Simulation summary

In5S4 (Pa-3) | HSE06 | computed band gap: 0.61 eV
Rb2Np3HfO12 (R-3m) | HSE06 | computed band gap: 3.46 eV
LaCuF6 (R-3m, no. 166) | HSE06 | computed band gap: 3.95 eV
Y4ZnBi (F-43m) | r²SCAN | computed band gap: 0.00 eV
C2H5N5 (P21/c, no. 14) | HSE06 | computed band gap: 5.22 eV
CrTiO3 (P1, no. 1) | HSE06 | computed band gap: 2.09 eV
Ag2GeF6 (P21/c) | r²SCAN | computed band gap: 2.42 eV
Co3Ga (P63/mmc, no. 194) | HSE06 | computed band gap: 0.00 eV
K3Ac2InS6 (C2/m, no. 12) | HSE06 | computed band gap: 2.98 eV
Ce6TiSi2S14 (P3, no. 143) | HSE06 | computed band gap: 1.11 eV
CsCl-type SrTe | r2SCAN+rVV10 | computed band gap: 0.84 eV; vs lab value: SrTe (Fm-3m): smallest direct gap 3.6 eV (optical spectroscopy)
Mg3In2Sn3 (C2, no. 5) | HSE06 | computed band gap: 0.00 eV
Zr5SnP2 (I4/mcm) | r²SCAN | computed band gap: 0.00 eV
Sr2Ca4Bi3F2 (I4/mmm, no. 139) | r2SCAN+rVV10 | computed band gap: 0.00 eV
Ca2Ag5Zn4 (Fmmm, no. 69) | r²SCAN | computed band gap: 0.00 eV
Li6FeO4 (P42/nmc, no. 137) | HSE06 | computed band gap: 2.92 eV